Computed values

- SrAg2GeS4 (Pmn21): HSE06 hybrid DFT a 9.137 Å, b lattice parameter 6.654 Å, c 6.494 Å, D_calc 4.242 g/cm^3, average distance from each atom to its closest neighbor 2.383 Å, minimum first-shell distance around S 2.199 Å; vs lab value: SrAg2GeS4 (tetragonal, I-42m): density = 4.688 g/cm³ (calculated from X-ray cell)
- N (P21), 1 GPa: r2SCAN+D3(BJ) a 3.372 Å, b lattice parameter 6.228 Å, c 3.486 Å, D_calc 1.373 g/cm^3, average distance from each atom to its closest neighbor 1.106 Å, minimum first-shell distance around N 1.106 Å; vs lab value: N2 (face-centred cubic, Pa-3) at ambient pressure: density = 1.026 g/cm³ (single crystal)
- Hf3ZrO8 (P-4m2), -1% equibiaxial strain in (110): DFT (PBEsol) a 3.550 Å, c 10.18 Å, D_calc 9.766 g/cm^3, average distance from each atom to its closest neighbor 2.063 Å, minimum first-shell distance around Zr 2.071 Å, longest Zr–X distance (X = first-shell neighbor) 2.071 Å
- WMoRuCu (Pmm2), 7.5 GPa: r2SCAN meta-GGA a 2.734 Å, b lattice parameter 4.317 Å, c 4.697 Å, D_calc 13.31 g/cm^3, average distance from each atom to its closest neighbor 2.651 Å, minimum first-shell distance around W 2.683 Å
- AlH3 (R-3c), 10 GPa: DFT (PBEsol) a 4.047 Å, c 11.34 Å, D_calc 1.858 g/cm^3, average distance from each atom to its closest neighbor 1.689 Å, minimum first-shell distance around H 1.689 Å, longest H–X distance (X = first-shell neighbor) 1.689 Å; vs lab value: AlH3 (R-3c) at ambient pressure: a = 4.449, c = 11.804 Å (powder), density = 1.42 g/cm³
- Pb4GaTaO8 (Cmmm), 6 GPa: r2SCAN meta-GGA a 5.499 Å, b lattice parameter 12.80 Å, c 5.494 Å, D_calc 10.37 g/cm^3, average distance from each atom to its closest neighbor 2.105 Å, minimum first-shell distance around Pb 2.377 Å
- ZrNiGe (Pnma), +1% strain applied along the [010] axis: r2SCAN meta-GGA a 6.543 Å, b lattice parameter 3.919 Å, c 7.300 Å, D_calc 7.898 g/cm^3, average distance from each atom to its closest neighbor 2.528 Å, minimum first-shell distance around Zr 2.759 Å; vs lab value: ZrNiGe (Pnma): a = 6.553, b = 3.883, c = 7.36 Å (quoted from experiment, on the paper's own axes)
- CuCd2GaS4 (I-42m), -0.5% strain applied along the [001] axis: HSE06 hybrid DFT a 5.616 Å, c 11.21 Å, D_calc 4.568 g/cm^3, average distance from each atom to its closest neighbor 2.367 Å, minimum first-shell distance around S 2.299 Å, longest S–X distance (X = first-shell neighbor) 2.532 Å
- cubic K2SnCl6 (Fm-3m): r2SCAN meta-GGA a 9.998 Å, D_calc 2.723 g/cm^3, average distance from each atom to its closest neighbor 2.684 Å; vs lab value: a = 9.98 Å (K2PtCl6 type), density = 2.71 g/cm³ (cubic)
- C14H8ClNO2 (P212121): r2SCAN+D3(BJ) a 6.758 Å, c 21.59 Å, D_calc 1.587 g/cm^3, average distance from each atom to its closest neighbor 1.185 Å, minimum first-shell distance around Cl 1.730 Å, longest Cl–X distance (X = first-shell neighbor) 1.730 Å; vs lab value: a = 6.819, b = 7.706, c = 21.749 Å (294 K, diffraction, on the paper's own axes)
- C16H20S2 (P-1), at 1 GPa: r2SCAN+D3(BJ) a 6.570 Å, b lattice parameter 7.150 Å, c 7.553 Å, D_calc 1.426 g/cm^3, average distance from each atom to its closest neighbor 1.154 Å, minimum first-shell distance around H 1.080 Å
- NpRh2Ge2 (I4/mmm): DFT (PBEsol) a 4.048 Å, c 10.43 Å, D_calc 11.43 g/cm^3, average distance from each atom to its closest neighbor 2.573 Å, minimum first-shell distance around Rh 2.435 Å, longest Rh–X distance (X = first-shell neighbor) 2.435 Å
- Y3Tl (Pm-3m), +0.75% equibiaxial strain in (111): r2SCAN meta-GGA a 4.873 Å, D_calc 6.759 g/cm^3, average distance from each atom to its closest neighbor 3.431 Å, minimum first-shell distance around Y 3.431 Å, longest Y–X distance (X = first-shell neighbor) 3.461 Å, relative change in the (111) interplanar spacing -0.520 %
- PbB2Te4 (I422): DFT (PBEsol) a 7.851 Å, c 6.009 Å, D_calc 6.627 g/cm^3, average distance from each atom to its closest neighbor 2.432 Å
- MnFeSi2 (P4/mmm): DFT (PBEsol) a 3.891 Å, c 2.743 Å, D_calc 6.673 g/cm^3, average distance from each atom to its closest neighbor 2.381 Å
- PdSe2 (Pa-3), 5 GPa: r2SCAN meta-GGA a 6.137 Å, D_calc 7.596 g/cm^3, average distance from each atom to its closest neighbor 2.446 Å, minimum first-shell distance around Pd 2.572 Å, longest Pd–X distance (X = first-shell neighbor) 2.572 Å, ΔV/V -4.689 %; vs lab value: PdSe2 (distorted pyrite-type orthorhombic, Pbca) at ambient pressure: density = 6.77 g/cm³
- La2Si2O7 (C2/m): HSE06 hybrid DFT a 7.240 Å, b lattice parameter 9.495 Å, c 4.787 Å, D_calc 4.585 g/cm^3, average distance from each atom to its closest neighbor 1.770 Å, lattice angle β of the conventional cell 101.0 degrees; vs lab value: La2Si2O7 (monoclinic, P21/c): density = 4.85 g/cm³
- Ta2FeSi2 (P4/mbm): r2SCAN meta-GGA a 5.888 Å, c 4.066 Å, D_calc 11.16 g/cm^3, average distance from each atom to its closest neighbor 2.401 Å, minimum first-shell distance around Fe 2.267 Å, longest Fe–X distance (X = first-shell neighbor) 2.267 Å
- wurtz-stannite Cu2CdSiSe4: r2SCAN meta-GGA a 8.025 Å, b lattice parameter 6.808 Å, c 6.574 Å, D_calc 5.395 g/cm^3, average distance from each atom to its closest neighbor 2.370 Å
- Cd3Hg2S5 (Imm2), -0.75% equibiaxial strain in (001): HSE06 hybrid DFT a 4.146 Å, b lattice parameter 20.71 Å, c 5.973 Å, D_calc 5.818 g/cm^3, average distance from each atom to its closest neighbor 2.550 Å, minimum first-shell distance around S 2.547 Å
- TiSn2S6 (P-31m): r2SCAN+rVV10 a 6.246 Å, c 5.891 Å, D_calc 3.984 g/cm^3, average distance from each atom to its closest neighbor 2.491 Å
- rhombohedral GeTe: HSE06 hybrid DFT a 4.176 Å, c 10.89 Å, D_calc 6.065 g/cm^3, average distance from each atom to its closest neighbor 2.816 Å, minimum first-shell distance around Ge 2.816 Å, longest Ge–X distance (X = first-shell neighbor) 3.247 Å; vs lab value: a = 4.173, c = 10.691 Å (300 K, diffraction), density = 6.14 g/cm³
- CdCl2, sheet: r2SCAN meta-GGA a 3.857 Å, average distance from each atom to its closest neighbor 2.652 Å, thickness between the outermost atoms 2.880 Å
- SrTa2O6 (P4/mmm), +2% biaxial strain in the (001) plane: HSE06 hybrid DFT a 4.007 Å, c 7.881 Å, D_calc 7.157 g/cm^3, average distance from each atom to its closest neighbor 2.058 Å, minimum first-shell distance around Ta 1.905 Å, longest Ta–X distance (X = first-shell neighbor) 2.036 Å